First-principles data

Q: What does HSE06 give for Pb$_{2}$TiGeO$_{6}$ (space group P4mm)?
A: The volume is 13.3 Å³/atom.

Task: estimate the r2SCAN+U result for ScWO$_{4}$ (space group Cmmm).
Answer: bulk modulus 218 GPa

Task: estimate the r2SCAN+rVV10 result for GeSiAs$_{2}$ (space group R3m).
Answer: bulk modulus 38 GPa

Task: estimate the HSE06 result for SiS$_{2}$ (space group Pna2$_{1}$).
Answer: energy of formation -0.68 eV/atom
In experiments on SiS2 (Ibam), the formation enthalpy is -0.8658 eV/atom (298 K).

Q: What does r2SCAN give for the (1 0 3) facet of tetragonal Mo$_{2}$B (space group I4/mcm)?
A: The surface energy is 3.23 J/m2.

Q: What does r2SCAN+rVV10 give for RuTeS (space group P213)?
A: The net moment is 0.00 μB/atom.

Q: What does r2SCAN give for AgInS$_{2}$ (space group R3m)?
A: The net moment is 0.00 μB/atom.

Q: What does r2SCAN give for Tl$_{2}$SiO$_{3}$ (space group Cmc2$_{1}$)?
A: The energy of formation is -1.91 eV/atom.
As measured, Tl2SiO3 (phase not stated) has a formation enthalpy of -265 kcal/mol (298 K).

Q: What does HSE06 with spin-orbit coupling where it matters, over all directions give for gamma-In$_{2}$Se$_{3}$?
A: The mean electron mass is 0.16 m_e.
When In2Se3 (phase not stated) is measured, the electron mass is 0.24 m_e.

Q: What does r2SCAN give for AgCuZn$_{2}$Au$_{2}$Si$_{2}$Te$_{8}$ (space group P$\bar{4}$)?
A: The net moment is 0.00 μB/atom.

Q: What does DD-r2SCANH with spin-orbit coupling give for AgAl$_{2}$SbTe$_{2}$ (space group I$\bar{4}$m2)?
A: The computed band gap is 1.42 eV.

Q: What does Boltzmann equation in the hybrid HSE06 give for Ba$_{3}$Al$_{6}$Si$_{2}$O$_{16}$ (space group C2) (temperature: 300)?
A: The mean lattice thermal conductivity in HSE06 at 300 K is 1.78 W/(m K), the lattice thermal conductivity in its worst direction at 300 K by the Boltzmann equation in HSE06 is 1.45 W/(m K), the ratio of the best direction's lattice thermal conductivity to the worst's at 300 K by the Boltzmann equation in HSE06 is 1.65, the mean width of the phonons, as a share of their frequency, at 300 K by the Boltzmann equation in HSE06 is 3.62 % and the share of the lattice thermal conductivity that is tunnelling between modes at 300 K by the Boltzmann equation in HSE06 is 40.47 %.

Task: estimate the Boltzmann equation in PET-OMat, on a structure that the potential relaxed and DFT didn't result for Ba2GdBiO6 (space group C2/m) (temperature: 300).
Answer: share of the lattice thermal conductivity that is tunnelling between modes at 300 K by the Boltzmann equation in a learned potential 17.79 %, share of the heat-carrying phonons' scattering that is by four-phonon collisions at 300 K by the Boltzmann equation in a learned potential 15.0 %, free path beyond which half of the heat is carried at 300 K by the Boltzmann equation in a learned potential 5.4 nm, lattice thermal conductivity along a at 300 K by the Boltzmann equation in a learned potential 2.13 W/(m K), lattice thermal conductivity along b at 300 K by the Boltzmann equation in a learned potential 1.66 W/(m K) and lattice thermal conductivity along c at 300 K by the Boltzmann equation in a learned potential 1.69 W/(m K)

Q: What does DD-RSH-CAM give for Mg$_{2}$AlF$_{7}$ (space group P$\bar{1}$)?
A: The computed excess of the least direct gap over the band gap by DD-RSH-CAM is 0.00 eV.

Task: estimate the HSE06 result for Cu2HgTiSe4 (space group I-42m).
Answer: computed least direct gap 1.19 eV

Task: estimate the r2SCAN+U result for orthorhombic LuMnO$_{3}$.
Answer: volume 11.0 Å³/atom
Experimentally, LuMnO3 (P63cm) has a volume of 11.96 Å³/atom (293 K, diffraction).

Q: What does r2SCAN+rVV10 give for YCuZn$_{2}$Te$_{4}$ (space group R3m)?
A: The volume is 27.9 Å³/atom.

Task: estimate the r2SCAN result for the (10-11) surface of KTaO2 (space group P63/mmc).
Answer: surface energy 1.06 J/m2

Q: What does PBEsol give for AgZn2Al (space group R-3m)?
A: The bulk modulus is 97 GPa.

Q: What does r2SCAN+rVV10 give for PbInSeI (space group P21/m)?
A: The volume is 32.5 Å³/atom.

Task: estimate the r2SCAN result for Sr2Mg4InGa2AlN8 (space group P2/m).
Answer: volume 13.2 Å³/atom

Q: What does r2SCAN0 give for cubic perovskite BaSiO$_{3}$?
A: The net moment is 0.00 μB/atom.

Q: What does r2SCAN+rVV10 give for Cs$_{2}$GeCl$_{2}$F$_{2}$ (space group Fmm2)?
A: The energy of formation is -2.32 eV/atom.

Q: What does r2SCAN+rVV10 give for Sc$_{2}$SeS$_{2}$ (space group R$\bar{3}$m) (temperature: 300)?
A: The lattice thermal conductivity along c at 300 K by the Boltzmann equation in r2SCAN is 1.66 W/(m K).